Simulation summary

Sr3CaSe4 in Cmmm by r2SCAN+rVV10 → average volume per atom 29 A^3/atom
MoO₃ in P2₁2₁2₁, #19 by r²SCAN → average volume per atom 14 A^3/atom [observed: MoO3 (Pnma): volume = 12.68 Å³/atom (293 K, diffraction)]
TaVO₅ in P4/n, #85 by r²SCAN → average volume per atom 13 A^3/atom [observed: TaVO5 (Pnma): volume = 16.19 Å³/atom (diffraction)]
Ag₂In₂Te₃S in C2, #5 by r2SCAN+rVV10 → average volume per atom 31 A^3/atom
Mg₂Cu in I4/mcm, #140 by r²SCAN → average volume per atom 18 A^3/atom [observed: Mg2Cu (Fddd): volume = 18.22 Å³/atom (diffraction)]
PbTe in Cmcm, #63 by HSE06+D3 → average volume per atom 32 A^3/atom [observed: PbTe (Fm-3m): volume = 33.36 Å³/atom (120 K, diffraction)]
BaCe₄O₆ in Cmcm, #63 by PBEsol → average volume per atom 16 A^3/atom
B33 ZrNi in Cmcm, #63 by r²SCAN → average volume per atom 17 A^3/atom [observed: volume = 16.65 Å³/atom (diffraction)]
Ti₃Ga₂N₂ in P3̄m1, #164 by r²SCAN → average volume per atom 13 A^3/atom
Cs3AuI2 in P-3m1 by r2SCAN+rVV10 → average volume per atom 44 A^3/atom
Ac₂MgZrTe₆ in P2₁/c, #14 by r2SCAN+rVV10 → average volume per atom 33 A^3/atom
CuTa16Mo7O48 in P1 by r2SCAN+U → average volume per atom 12 A^3/atom
BaW₂O₆ in C2/m, #12 by r2SCAN+U → average volume per atom 16 A^3/atom
Al₇O₉N in C2/m, #12 by SCAN → average volume per atom 10 A^3/atom
CaTa₂O₆ in R3, #146 by r²SCAN → average volume per atom 13 A^3/atom [observed: CaTa2O6 (Pnma): volume = 12.41 Å³/atom (diffraction)]
AgZnGaS₃ in Cm, #8 by r2SCAN+rVV10 → average volume per atom 21 A^3/atom
TaNb₂Bi in I4/mmm, #139 by r²SCAN → average volume per atom 22 A^3/atom
Li₂NiO₃ in Fddd, #70 by r2SCAN+U → average volume per atom 8 A^3/atom
Ba₃Hf₂O₇ in I4/mmm, #139 by r²SCAN → average volume per atom 16 A^3/atom
CdGaON in Pca21 by HSE06 → average volume per atom 13 A^3/atom
Fe4GaBi in P-62m by r²SCAN → average volume per atom 17 A^3/atom
Er3Ru2GaGe2 in Cmc21 by r²SCAN → average volume per atom 20 A^3/atom
anti-Ruddlesden-Popper Sr₄P₂O by r2SCAN+rVV10 → average volume per atom 26 A^3/atom
BaSr₃Te₂Se₂ in R3m, #160 by r²SCAN → average volume per atom 36 A^3/atom
LaPtIn2 in Cmcm by r²SCAN → average volume per atom 24 A^3/atom
Ag₂Au₄Ga₃Al₃O₁₂ in C2/m, #12, non-spin-polarized by HSE06 → average volume per atom 12 A^3/atom
L12-ordered Cu₃Ag by r²SCAN → average volume per atom 13 A^3/atom
PtRhSe₂Cl₂ in P2₁/m, #11 by rev-vdW-DF2 → average volume per atom 22 A^3/atom
Si2As2H7 in P-1 by r²SCAN → average volume per atom 16 A^3/atom
Bi₆TeO₁₂ in R3̄, #148 by r2SCAN+rVV10 → average volume per atom 15 A^3/atom
Mg₄PoSe₃ in R3m, #160 by r2SCAN+rVV10 → average volume per atom 28 A^3/atom
CoZn in Pmma, #51 by PBEsol → average volume per atom 12 A^3/atom